wurtzite CdSe; Stillinger-Weber (force field); shear modulus (Hill average): 31.29 GPa; Young's modulus (Hill average): 78.56 GPa; elastic constant C11: 97.10 GPa; elastic constant C12: 33.84 GPa; elastic constant C13: 29.64 GPa; elastic constant C33: 101.3 GPa; vs experiment: shear modulus = 15.3 GPa, Young's modulus = 41 GPa (polycrystal, 298 K), C11 = 70.46 GPa (hexagonal, single crystal, 298 K), C12 = 46.09 GPa (single crystal, 300 K), C13 = 39.3 GPa (single crystal, 298 K), C33 = 84.51 GPa (single crystal, 298 K)
Cu2InAlO4 in #164; LDA; volume: 11.4 Å³ per atom
VTe2, sheet; GGA-PBEsol; spin polarisation near the Fermi level: -23.06 %
Pt4S2SeTe5 in #156; rev-vdW-DF2; volume: 23.2 Å³ per atom
CaAu2In in #225; GGA-PBE; density: 10.35 g/cm³; mean distance to the nearest neighbour: 3.058 Å; lattice constant a: 7.063 Å; mean distance from the Ca site to its 8 nearest neighbours: 3.058 Å
ZrPCl in #156; PBE+D3(BJ); electron effective mass: 1.14 electron masses
MgGaInO4 in #74; MACE-MPA-0+D3(BJ) (machine-learned potential) (remark: without LO-TO splitting); highest zone-center phonon: 628 cm⁻¹
ZnTe in F-43m; LDA (remark: without LO-TO splitting); highest zone-center phonon: 191 cm⁻¹; vs experiment: highest zone-centre phonon = 177 cm⁻¹ (zinc blende, single crystal, 300 K, off-resonance Raman)